Formula  Symmetry  System  Method  Result  measured
calcium lanthanum palladium germanide (CaLaPd$_4$Ge$_2$)  P$\bar{6}$m2  -  HSE  density of states within about 0.4 eV of the Fermi level 0.460 states/eV per atom  -
Sn6GeSi3  P1  -  r²SCAN  density of states within about 0.4 eV of the Fermi level 0.116 states/eV per atom  -
intermetallic MgAg$_8$Sn$_2$  P$\bar{1}$  neutral $\mathrm{C_{i}}$ center, 33-atom cell  HSE  density of states within about 0.4 eV of the Fermi level 0.242 states/eV per atom  -
VMoO5  P4/n  -  rVV10  density of states within about 0.4 eV of the Fermi level 0.123 states/eV per atom; spin polarisation near the Fermi level 44.84 %; largest spin moment on one atom 0.643 μB  ordered moment = 0.41 μB (for V, 2 K, neutron powder diffraction)
lanthanum nickel silver phosphide (La$_2$Ni$_4$AgP$_3$)  P$\bar{4}$m2  neutral $\mathrm{V_{Ni}}$ center (site 1 of 3), 30-atom cell  HSE  density of states within about 0.4 eV of the Fermi level 0.327 states/eV per atom  -
intermetallic Ti$_9$Sc$_2$Al$_{25}$  Cm  close pair  r²SCAN  density of states within about 0.4 eV of the Fermi level 0.515 states/eV per atom; interaction energy of the pair (negative for attraction) 0.580 eV  -
intermetallic Sc$_4$Pt$_2$PdAg  R$\bar{3}$m  $\mathrm{Hf_{Sc}}$ center (8-fold site), 1 in 16  HSE  density of states within about 0.4 eV of the Fermi level 0.507 states/eV per atom  -
Ta$_6$GeSe$_{11}$  P3  far pair  r²SCAN+D3(BJ)-ATM+SOC  density of states within about 0.4 eV of the Fermi level 0.609 states/eV per atom  -